Task: estimate the evGW0@r²SCAN result for Ca3HfTiO7 (calcium hafnium titanium oxide) in #107.
Answer: calculated E_gap 4.02 eV

Task: estimate the SevenNet-0 (machine-learned potential) result for Sb3Se3O in P63/m.
Answer: V/N 26.6 Å3/atom

Task: estimate the DFT (PBEsol) result for Ir2Pt5Ge3Si5 in #160.
Answer: ΔEf -0.13 eV/atom

Q: What does optB88-vdW give for C3Si7 in #8 (biaxially strained by +2.4% in the (001) plane)?
A: The density of electronic states g(E) within roughly 0.2 eV on either side of the Fermi level is 0.093 states/eV per atom.

Task: estimate the PET-OMat-S (machine-learned potential) result for intermetallic Cu3AuZn in #15.
Answer: V/N 13.6 Å3/atom

Task: estimate the MACE-MPA-0 (machine-learned potential) result for Sc5Ag4Al in P4/mmm.
Answer: bulk modulus K 70 GPa

Task: estimate the revM11 result for Cs2NaSbO4 in #82.
Answer: calculated E_gap 9.71 eV

Task: estimate the DFT (r2SCAN) result for SrTeO3 in P21/c.
Answer: calculated E_gap 4.10 eV

Q: What does hybrid DFT (HSE06) give for Sc2ZrNiCu2Ga3 in #8?
A: The density of electronic states g(E) within roughly 0.4 eV on either side of the Fermi level is 0.347 states/eV per atom.

Q: What does SevenNet-l3i5 (machine-learned potential) give for ordered HgGeP0.5As1.5 in #5 (42% unlike-species pairs, C2 ordering)?
A: The ΔEf is 0.04 eV/atom.

Q: What does DFT (PBEsol) give for Hf6Ga2C (hafnium gallium carbide) in #123 (fixed Ti6Ga2C cell)?
A: The bulk modulus K is 276 GPa.

Task: estimate the TASK result for Ca5TaSb3O15 in P3m1.
Answer: calculated Eg (direct) 2.793 eV

Q: What does PET-OMat-S (machine-learned potential) give for RuAg4Cu5 in P3m1 (remark: without LO-TO splitting)?
A: The highest phonon wavenumber at q = 0 (without LO–TO splitting) is 242 cm-1.

Task: estimate the DFT (r2SCAN) result for NaBaCdSb (sodium barium cadmium antimonide) in #216.
Answer: V/N 32.9 Å3/atom

Task: estimate the DFT (r2SCAN) result for Hf2InTe4 in P2/m.
Answer: theoretical density 6.877 g/cm3, average nearest-neighbor distance ⟨dNN⟩ 2.963 Å, a 6.936 Å, b lattice parameter 3.995 Å, lattice constant c 8.560 Å and lattice angle β of the conventional cell 91.21 degrees

Task: estimate the hybrid DFT (HSE06) result for Na2TiFCl4 in P4/mmm.
Answer: calculated E_gap 2.55 eV

Q: What does HSE12s give for Au3Ni5 in I-4m2 (remark: doubtful: the cell isn't fully relaxed)?
A: The V/N is 14.6 Å3/atom.

Task: estimate the PET-OMat-S (machine-learned potential) result for FeCo7 in Fm-3m.
Answer: V/N 11.0 Å3/atom

Q: What does MACE-MPA-0 (machine-learned potential) give for intermetallic NbW6 in #12 (remark: without LO-TO splitting)?
A: The highest phonon wavenumber at q = 0 (without LO–TO splitting) is 239 cm-1.

Q: What does DFT (r2SCAN) give for intermetallic Co2Ni3Pt3Al4 in #6 (pressure: 10 GPa)?
A: The distance from Pt to its farthest first-shell neighbor is 2.748 Å and the volume strain εV is -4.892 %.

Q: What does DFT (PBEsol) give for CrInTe4 in P2/m?
A: The average nearest-neighbor distance at the 4-coordinate In site is 2.970 Å.

Task: estimate the DFT (r2SCAN) result for Rb2Cu2TiS4 in P42/mcm.
Answer: a 5.593 Å, lattice constant c 13.29 Å, theoretical density 3.789 g/cm3, average nearest-neighbor distance ⟨dNN⟩ 2.558 Å, minimum first-shell distance around Ti 2.275 Å and distance from Ti to its farthest first-shell neighbor 2.275 Å
In the lab, Rb2Cu2TiS4 (P42/mcm) shows a = 5.605, c = 13.154 Å (153 K, X-ray diffraction).

Q: What does r²SCANh give for SrTi3O7 (strontium titanium oxide) in #11 (+2% [100] uniaxial strain)?
A: The calculated Eg (direct) is 4.075 eV.

Task: estimate the rMS-RPBEl result for Y3ScPt4Ag4 in Cm.
Answer: calculated E_gap 0.00 eV

Task: estimate the DFT (r2SCAN) result for intermetallic Zr5Bi in #65.
Answer: V/N 23.3 Å3/atom

Q: What does DFT-LDA give for intermetallic Pd4Ni3Ga in #139?
A: The density of electronic states g(E) within roughly 0.2 eV on either side of the Fermi level is 1.426 states/eV per atom, the spin polarization near EF is -52.30 % and the highest spin magnetic moment among all atomic sites is 0.652 μB.

Task: estimate the PET-MAD-S 1.6 (machine-learned potential) result for NbWGe2Si2 in #12 ((001) in-plane biaxial strain of +1.6%, no out-of-plane cell relaxation).
Answer: E_strain 9.614 meV atom⁻¹ and average of the two in-plane principal stresses (tension taken as positive) 6.312 GPa

Q: What does HISS give for pyrochlore lead metastannate (pressure: 4 GPa)?
A: The V/N is 14.3 Å3/atom.
As measured, PbSnO3 (Fd-3m) at ambient pressure has a volume of 15.39 Å³/atom (diffraction).

Task: estimate the vdW-DF2 result for Ga4NAs2Bi in #160.
Answer: calculated E_gap 0.00 eV

Task: estimate the PET-OMat-S (machine-learned potential) result for intermetallic RuCoCu2Al6 in #156.
Answer: ΔEf -0.40 eV/atom

Task: estimate the hybrid DFT (HSE06) result for RbBaCl3 (rubidium barium chloride) in #127.
Answer: theoretical density 2.780 g/cm3, average nearest-neighbor distance ⟨dNN⟩ 3.118 Å, a 8.102 Å, lattice constant c 5.991 Å and average nearest-neighbor distance at the 6-coordinate Ba site 3.024 Å

Q: What does DFT (r2SCAN) give for Mg3Cd2HgTe6 in Cm (-3% uniaxial strain along [100])?
A: The V/N is 34.2 Å3/atom.